First-principles data

Formula & Space group & System & Theory & Result & measured \\
\hline
CoAl2 & I4/mmm, tetragonal & (001) surface, slab thickness = 16.6 Å & r2SCAN & calculated band gap 0.00 eV & - \\
Pt2GeSi & P2_1/m, monoclinic & - & PET-OMat-S (machine-learned potential) & formation energy -0.57 eV per atom & - \\
zinc-blende GaP & F-43m & (110) surface, 9.7 Å film & WC & ionization potential 5.33 eV & ionisation energy = 6.01 eV ((110) face) \\
Ga2SeS & P-3m1, trigonal & sheet, 2L & HSE06@PBE & electron affinity 3.40 eV & - \\
In2GaP3 & P3m1, trigonal & - & r2SCAN & volume 23.9 Å³ per atom & - \\
Al3PAs2 & P3m1, trigonal & (11-20) surface, slab thickness = 6.0 Å & PBE & electron affinity 5.06 eV & - \\
SnSiGe2 & I-42d, tetragonal & - & r2SCAN & formation energy 0.04 eV per atom & - \\
Au5Sb & R32, rhombohedral & - & PBEsol & lattice constant a 5.212 Å; lattice constant c 13.88 Å & - \\